First-principles data

Q: What does PET-OMAD-S (machine-learned potential) give for BiInSr (P63/mmc)?
A: The enthalpy of formation is -0.50 eV/atom.

Task: estimate the r²SCAN result for SbFeO3 (R3m) (-1.5% uniaxial strain along [0001]).
Answer: average lateral strain 0.192 %

Q: What does PBE give for HgGeO3 (R32) (12 GPa) (remark: doubtful)?
A: The DOS near E_F (about ±0.2 eV) is 0.021 states/eV per atom.

Q: What does HSE06@PBE give for LuLiO2 (I41/amd)?
A: The computed band gap is 6.45 eV.

Q: What does PBE give for Ru3WTi2 (Cmmm) (-1.5% uniaxial strain parallel to [100])?
A: The maximum distance from Ti to its first-shell neighbors is 2.680 Å and the average lateral strain is 0.552 %.

Q: What does r²SCAN give for ZnAl (P-6m2)?
A: The DOS near E_F (about ±0.2 eV) is 0.336 states/eV per atom and the ⟨v_F⟩ is 15.32 10⁵ m/s.

Task: estimate the LDA result for LiAuSn2 (P-3m1).
Answer: DOS near E_F (about ±0.2 eV) 0.350 states/eV per atom and ⟨v_F⟩ 9.646 10⁵ m/s

When unstrained Co (P63/mmc) is measured, the ordered moment is 1.71 μB (powder, for Co).
Q: What does LDA give for hcp Co (P63/mmc) (+2% uniaxial strain along [0001])?
A: The DOS near E_F (about ±0.2 eV) is 0.931 states/eV per atom, the ⟨v_F⟩ is 3.550 10⁵ m/s, the spin polarization near the Fermi level is -53.86 % and the maximum site-projected spin moment is 1.539 Bohr magnetons.

In experiments on PdSe (P42/mbc), the volume is 19.50 Å³/atom (153 K, diffraction).
Q: What does MACE-MPA-0 (machine-learned potential) give for PdSe (P42/m)?
A: The volume is 20.9 Å³/atom.

Q: What does PBEsol give for AlScO3 (R32) (+2% uniaxial strain parallel to [0001]) (remark: doubtful)?
A: The reciprocal of the direction-averaged inverse hole effective mass is 1.721 m₀.

Q: What does EAM (force field) give for Al4Ni2W3 (C222) (remark: without LO-TO splitting)?
A: The maximum zone-center phonon frequency (no LO-TO splitting) is 317 1/cm.

Task: estimate the PBE result for Au2Ga3AlP6 (Cm).
Answer: volume 21.0 Å³/atom